* Sb4SeTe5 (Cm, No. 8): PBE unit-cell parameter a 21.17 angstrom, length of lattice vector b 4.287 angstrom, c-axis lattice parameter 7.426 angstrom, mass density 5.975 g/cm³, nearest-neighbor distance averaged over all atoms 2.981 angstrom, lattice angle β of the conventional cell 96.87 °
* Mg2ZnO3 (001) (Immm, No. 71), 9.1 Å slab: WC EA 2.75 eV
* YPtSb (F-43m, No. 216), neutral antimony vacancy defect, 24-atom cell, chemical potentials of the pure elements: PBE (remark: doubtful: it includes the strain energy of another functional's geometry) E_f 3.33 eV
* Cu2ZnSnS4 (I-4, No. 82), chlorine dopant on a sulfur site, x_Cl = 6.25%: PBE+D3 calculated max. energy gap near EF 0.351 eV, calculated gap between the highest occupied and lowest unoccupied levels 0.000 eV
* TaNbAsP (010) (Imm2, No. 44), 5.1 Å slab: PET-OMat-S (machine-learned potential) surface energy 2.38 J m-2
* L-SbOF (Pnma, No. 62), neutral oxygen vacancy defect, 24-atom cell, chemical potentials of the pure elements: r2SCAN (remark: doubtful: it includes the strain energy of another functional's geometry) E_f 4.27 eV
* GeSn3Si2N8 (C2, No. 5), neutral tin vacancy defect (site 2 of 2), 28-atom cell, chemical potentials of the pure elements: PBEsol E_f 7.97 eV
* scheelite-type PbWO4 (I41/a): PBE0@PBE calculated E_gap 5.14 eV; vs expt.: band gap 4.7 eV (thermoluminescence and photocurrent)
* Ge3Si13 (Pm, No. 6), neutral antisite germanium on the silicon sublattice (site 12 of 13), silicon-rich, 32 atoms/cell: LDA (remark: doubtful: it includes the strain energy of another functional's geometry) E_f -0.14 eV
* B3 BeTe (110), 6.0 Å slab: PBEsol nearest-neighbor distance averaged over all atoms 2.382 angstrom, extent of the slab's atomic coordinates along the surface normal 4.279 angstrom, minimum atomic pair distance r_min 2.368 angstrom
* HfN (10-10) (P63/mmc, No. 194), 10.8 Å slab: r2SCAN electronic DOS in a window of about ±0.2 eV centered on the Fermi energy 0.360 states/eV per atom
* Mn3W (Fm-3m): PBEsol electronic DOS in a window of about ±0.4 eV centered on the Fermi energy 1.219 states/eV per atom, DOS spin polarization near EF 61.84 %, largest single-site spin moment (m_max) 2.464 Bohr magnetons
* NbNiSi (110) (F-43m, No. 216), 3.9 Å slab: PBE electronic DOS in a window of about ±0.2 eV centered on the Fermi energy 1.219 states/eV per atom
* Nb4C3 (11-20) (R3m, No. 160), 4.7 Å slab: MACE-MPA-0 (machine-learned potential) surface energy 2.69 J m-2
* V2TaMoC4 (010) (C2/m, No. 12), 4.5 Å slab: r2SCAN electronic DOS in a window of about ±0.2 eV centered on the Fermi energy 0.646 states/eV per atom
* ZrTaIr2Si2 (Pmn21, No. 31), neutral iridium vacancy defect (site 2 of 2), 24-atom supercell: r2SCAN electronic DOS in a window of about ±0.4 eV centered on the Fermi energy 0.479 states/eV per atom